Simulation summary

SevenNet-l3i5+D3(BJ) (machine-learned potential) predicts that monoclinic KAgN2O4 in Cm, monoclinic has a volume of 16.6 Å³/atom.
MACE-MPA-0 (machine-learned potential) predicts that hexagonal ordered Si0.5Ge0.5 in P6_3/mmc, hexagonal has a volume of 18.4 Å³/atom.
PBE+D3 gives orthorhombic Bi in Fmmm, orthorhombic a volume of 33.8 Å³/atom. As measured, Bi (R-3m) has a volume of 35.38 Å³/atom (diffraction).
DFT-LDA predicts that orthorhombic Ti3MoSi4 in Pmmm, orthorhombic has a volume of 13.8 Å³/atom.
EAM (force field) gives monoclinic NiCu in C2/m, monoclinic (-2.4% uniaxial strain along [010]) a volume of 11.2 Å³/atom.
r²SCAN+D3(BJ) gives Zn4TeSe3 in P-43m a volume of 23.6 Å³/atom.
r2SCAN meta-GGA gives 15R-SiC in R3m (+1% biaxial strain in the (0001) plane) a volume of 10.5 Å³/atom. As measured, unstrained SiC (P3m1) has a volume of 10.34 Å³/atom (diffraction).
MACE-MPA-0 (machine-learned potential) gives trigonal TiSiC2 in P3m1, trigonal a volume of 11.9 Å³/atom.
DFT (PBEsol) predicts that orthorhombic HfWO5 in Pmn2_1, orthorhombic has a volume of 14.2 Å³/atom.
PET-MAD-S 1.6 (machine-learned potential) predicts that tetragonal Cd2ZnN2 in I4/mmm, tetragonal has a volume of 14.4 Å³/atom.
DFT (PBEsol) gives Ge2Sb2Te5 in Cm (+3.6% biaxial strain in the (100) plane) a volume of 31.4 Å³/atom.
PET-OMat-S (machine-learned potential) gives LaBiIn2O6 in P-3m1 a volume of 15.9 Å³/atom.
r2SCAN meta-GGA predicts that AgBa3N in P63/mmc has a volume of 34.6 Å³/atom.
DFT (PBEsol) predicts that monoclinic Ti3GeO8 in Pm, monoclinic (+2% uniaxial strain along [010]) has a volume of 16.4 Å³/atom.
DFT (PBE) predicts that Zr5C2N3 in R-3m has a volume of 12.5 Å³/atom.
SevenNet-0 (machine-learned potential) predicts that trigonal AuScSe2 in P3m1, trigonal (remark: doubtful: it relaxed to a cell whose proportions differ from the given one's by over 8%) has a volume of 28.0 Å³/atom.
DFT (PBE) predicts that monoclinic AuCu5Sn6 in C2/m, monoclinic (-1.5% biaxial strain in the (010) plane) has a volume of 19.8 Å³/atom.
DFT-LDA predicts that V2O4Se in C2/m (at 6 GPa) has a volume of 16.4 Å³/atom.
MACE-MPA-0 (machine-learned potential) predicts that monoclinic Cd3Se4 in C2/m, monoclinic has a volume of 26.8 Å³/atom.
PET-MAD-S 1.6 (machine-learned potential) gives rhombohedral LaLuO3 in R-3c, rhombohedral (at 4 GPa) a volume of 14.1 Å³/atom.
MACE-MPA-0 (machine-learned potential) predicts that trigonal ordered Sn0.25Si0.75O2 in P3m1, trigonal has a volume of 19.8 Å³/atom.
DFT (PBEsol) predicts that A15 Mo3Pt in Pm-3n, cubic has a volume of 15.2 Å³/atom. Measurements on Mo3Pt (Pm-3n) find a volume of 15.50 Å³/atom (diffraction).
DFT (PBEsol) gives orthorhombic ZnGeN2 in Ima2, orthorhombic (at 20 GPa) a volume of 9.8 Å³/atom. Experimentally, ZnGeN2 (Pna21) at ambient pressure has a volume of 11.40 Å³/atom (diffraction).
vdW-DF2 predicts that rhombohedral C in R-3m, rhombohedral (-1.2% biaxial strain in the (0001) plane) has a volume of 8.8 Å³/atom. In experiments on unstrained C (Fd-3m), the volume is 5.67 Å³/atom (293 K, diffraction).
GFN1-xTB (tight binding) gives alpha-Si3N4 a volume of 11.4 Å³/atom. In experiments on it, the volume is 10.49 Å³/atom (diffraction).
DFT-LDA predicts that cubic Mg3Y2As4 in P-43m, cubic (+0.75% biaxial strain in the (001) plane) has a volume of 28.1 Å³/atom.
DFT (PBE) gives CaF2-type PtAl2 a volume of 17.5 Å³/atom. Experiment gives it a volume of 17.20 Å³/atom (diffraction).
PBE+D3(BJ) predicts that monoclinic ordered HfS1.25Te0.75 in Pm, monoclinic has a volume of 24.6 Å³/atom.
PET-OMAD-S+D3(BJ) (machine-learned potential) gives trigonal Cd2Mg6S5Se3 in P3m1, trigonal (-1.5% biaxial strain in the (0001) plane) a volume of 23.3 Å³/atom.
PBE+D3(BJ) gives trigonal PtSeTe in P3m1, trigonal a volume of 21.8 Å³/atom.
SevenNet-l3i5 (machine-learned potential) predicts that TaSbO5 in P1 (P1 order with 33% unlike pairs) has a volume of 14.1 Å³/atom.
DFT (PBEsol) predicts that half-Heusler YPtSb has a volume of 23.2 Å³/atom. Experimentally, it has a volume of 23.05 Å³/atom (diffraction).